First-principles data

According to DFT (PBEsol), B4Co2Mn (Immm) (spins 90° spiral) has a mean atomic volume of 7.5 Å^3/atom.

According to optPBE-vdW, Pt4Cu3 (I4/mmm) has a mean atomic volume of 14.3 Å^3/atom.

According to HSE06+D3(BJ), Pt3Se8Ta (C2/m) (at 6 GPa) has a mean atomic volume of 18.7 Å^3/atom.

At the TPSS level, Al2STe2 (Imm2) shows a mean atomic volume of 30.1 Å^3/atom.

According to MACE-MPA-0 (machine-learned potential), O15SrV10 (Cmce) (+1% uniaxial strain along [010]) (remark: doubtful: it relaxed to a cell whose proportions differ from the given one's by over 8%) has a mean atomic volume of 11.4 Å^3/atom. When unstrained O15SrV10 (Cmce) is measured, the volume is 10.29 Å³/atom (diffraction).

At the DFT (PBEsol) level, C8MoSi6Ti (R3m) shows a mean atomic volume of 10.9 Å^3/atom.

According to PET-OMat-S (machine-learned potential), NiWP2 (P63/mmc) has a mean atomic volume of 13.7 Å^3/atom.

According to SevenNet-0 (machine-learned potential), CdHg2S5Sn2 (R3m) has a mean atomic volume of 23.7 Å^3/atom.

At the DFT-LDA level, GeO6PbSe (P312) shows a mean atomic volume of 12.5 Å^3/atom.

At the r2SCAN meta-GGA level, IrCuZnGa (I-4m2) (+2.4% biaxial strain in the (001) plane) shows a mean atomic volume of 13.5 Å^3/atom.

At the r2SCAN meta-GGA level, PtSSe (I212121) shows a mean atomic volume of 21.1 Å^3/atom.

At the GAM level, LaMoN3 (P21/m) (-2% biaxial strain in the (001) plane) shows a mean atomic volume of 17.0 Å^3/atom.